We ran r2SCAN on Hf substituting for Ti in tetragonal TaTiCN (space group #123) (1 out of 8) (remark: doubtful: it includes the strain energy of another functional's geometry) and found that its substitution energy E_sub is 0.07 eV.

Experiment gives MgGeO3 (R-3) a volume of 9.67 Å³/atom (diffraction). When ilmenite-type MgGeO₃ (space group #148) is calculated with LDA, the mean atomic volume is 9.5 Å^3/atom.